Simulation summary

GW (G₀W₀@PBE) run on GeI2 (germanium diiodide) in R-3m finished: calculated Eg^dir = 2.792 eV [measured: GeI2 (P-3m1): band gap = 2.59 eV (optical measurement)]
OFR2 run on Ga3BN2P2 in P-4m2, cell parameters taken from Al3BN2P2 finished: calculated Eg^dir = 0.450 eV
DD-r2SCANH run on Bi2Se2IBr in Pm finished: calculated Eg^dir = 2.510 eV
DD-r2SCANH run on Mg3CdO4 in Cmmm, under 5 GPa finished: calculated Eg^dir = 5.746 eV